With PET-OMAD-S (machine-learned potential), we obtain for AlCuSSe in #6 a volume of 23.4 Å³/atom.
Calculations on As4Mo2TaW in #38 (same cell size and shape as TaWMo2P4) with r2SCAN meta-GGA yield an electron-phonon coupling constant λ of 0.226 and an electrons' mean free path at 300 K of 10.39 nm.
Calculations on Rh2Ru in #71 with DFT (PBEsol) (remark: without LO-TO splitting) yield a top optical phonon of 227 cm-1.
Calculations on antiperovskite Mg3NSb with r2SCAN meta-GGA (remark: without LO-TO splitting) yield a top optical phonon of 458 cm-1.
Calculations on AlCuMn in #129 with DFT (PBEsol) (remark: without LO-TO splitting) yield a top optical phonon of 353 cm-1.
Calculations on NbO in #221 (+3% (110) biaxial strain) with r2SCAN+D3(BJ) yield a density of states within about 0.2 eV of the Fermi level of 0.373 states/eV per atom, an energy relative to the unstrained cell of 32.89 meV/atom and a mean in-plane stress, positive in tension of 13.61 GPa.
With DFT (PBEsol), we obtain for CaHgNi4 in #216 an elastic constant C44 of 70.46 GPa, a largest spin moment on one atom of 0.055 μB, a Poisson's ratio (Hill average) of 0.298, a longitudinal speed of sound in a polycrystal of 4.819 km/s, a transverse speed of sound in a polycrystal of 2.586 km/s and an elastic Debye temperature of 358.0 K.
Calculations on CdZnSSe in R3m with HSE06 hybrid DFT yield a calculated band gap of 1.81 eV. In experiments on Cd0.5Zn0.5S0.5Se0.5 (wurtzite, P63mc), the band gap is 2.45 eV (film, 300 K, optical transmission).